DFT results

At the r²SCAN+rVV10 level, SnGeO₃ (R3̄) shows an energy of formation of -1.72 eV per atom.
According to DD-r²SCANH with spin-orbit coupling, CuBS₂ (I4̄2d) has an excess of the least direct gap over the band gap by DD-r2SCANH of 0.00 eV.
According to r²SCAN+rVV10, Zr₅Sb₄ (P6₃/mcm) has an energy of formation of -0.81 eV per atom.
According to r²SCAN, ordered Ba₀.₅Ca₀.₅TiO₃ (R3) has an electronic permittivity of 5.25, a lowest optical vibration at Γ of 120 cm⁻¹, a highest vibration at Γ, with the longitudinal shift of 806 cm⁻¹ and a mean frequency of the polar vibrations of 186 cm⁻¹.
At the PBE level, K₂VMo₅S₆ (Pm) shows a ratio of the highest to the middle plasma frequency of 9.9.
According to PET-MAD, anharmonic (SCPH), on a structure that the potential relaxed and DFT didn't, Ag₂CaO₄ (I4₁/a) (temperature: 300) has a lowest static frequency in the superlattice at 300 K by SCPH in a learned potential of 82 cm⁻¹, a static frequency of the softest mode that doubles the cell at 300 K by SCPH in a learned potential of 82 cm⁻¹, an anharmonicity σ at 300 K by SCPH in a learned potential of 0.19, a vibrational free energy at 300 K by SCPH in a learned potential of 33.8 meV per atom and a temperature from which it is stable by SCPH in a learned potential of 0.0 K.
At the r²SCAN+rVV10 level, Pd₂InTe (Fm3̄m) shows a share of sunlight that a flat surface absorbs of 44 %, a plasmonic quality −ε1/ε2 at 532 nm of 0.00, a reflectance at 532 nm of 50 % and a transmittance of daylight through a film 10 nm thick of 26 %.
At the r²SCAN level, silver bismuth sulfide (AgBiS₂) (R3̄m) shows a theoretical band gap of 0.76 eV. Experimentally, AgBiS2 (alloy, Fm-3m) has a band gap of 0.79 eV (photothermal deflection spectroscopy).
At the HSE06 level, KInS₂ (R3̄m) shows a volume of 24.0 Å³ per atom. As measured, KInS2 (C2/c) has a volume of 27.91 Å³/atom (diffraction).
According to r²SCAN, Sc₂RuBe (P4/mmm) has a resistivity at 300 K of a square wire 8 nm wide in r2SCAN of 25.7 μΩ cm.
According to r²SCAN, averaged at 300 K, K₃TlF₄ (R3m) has a mean hole mass of 0.66 mₑ.
According to HSE06, Li₄ZnSb₂ (R3m) has a theoretical band gap of 0.94 eV.
According to r²SCAN with spin-orbit coupling, LiMgSb (P6₃mc) has a valley splitting of the valence edge in r2SCAN of 0.000 meV.
According to r²SCAN+rVV10, La₂Ge₂Se (R3̄m) has a net moment of 0.00 μB per atom.
According to HSE06, rhombohedral lanthanum gallate has a theoretical least direct gap of 5.62 eV, a density of 7.25 g/cm³ and an energy above competing phases of 12 meV/atom. In experiments on LaGaO3 (Pnma), the band gap is 4.4 eV. In experiments on LaGaO3 (perovskite, Pnma), the density is 7.208 g/cm³ (from unit-cell volume).
According to r²SCAN, of the electrons alone, at long wavelengths, CsAuS (Cmcm) has a birefringence of 0.461.
According to PBEsol, Reuss's bound at 300 K, Ca₄Rh₆TlP₆ (Im3̄m) has a Reuss bulk modulus at 300 K by PBEsol of 96.5 GPa.
According to G0W0 from r²SCAN, ordered Sr₀.₅Ca₀.₅ZrO₃ (Pmn2₁) has a least direct gap by G0W0 from r2SCAN of 6.20 eV and an excess of the least direct gap over the band gap by G0W0 from r2SCAN of 0.07 eV.
According to r²SCAN, Na₃F₅ (P3̄m1) has a net moment of 0.00 μB per atom.
According to PBEsol, Mo₂ReAl₂Si₄ (C222) has an energy of formation of -0.52 eV per atom.
According to r²SCAN+rVV10, PdSe2 (C2/c) has an energy of formation of -0.33 eV per atom.
According to r²SCAN, potassium niobate (KNbO₃) (R3) has a highest vibration at Γ, without the longitudinal shift of 855 cm⁻¹, a scattering efficiency of the strongest Raman line between 120 and 400 cm⁻¹ of 1076.1 10⁻⁹ per cm and steradian, a scattering efficiency of all the Raman lines between 120 and 400 cm⁻¹, longitudinal ones aside of 4011.7 10⁻⁹ per cm and steradian and a share of the strongest Raman line between 120 and 400 cm⁻¹ in the spectrum's area of 12 %. Experimentally, KNbO3 (orthorhombic perovskite, Amm2) has a highest zone-centre phonon of 600 cm⁻¹ (ceramic, 300 K, Raman).
According to r²SCAN+rVV10, Cs6PdAu4H18 (I-42m) has a density of 5.36 g/cm³, an energy above competing phases of 2 meV/atom and a cohesive energy of 2.56 eV/atom.
At the r²SCAN+rVV10 level, SrAgPb (P6₃/mmc) shows a volume of 27.9 Å³ per atom.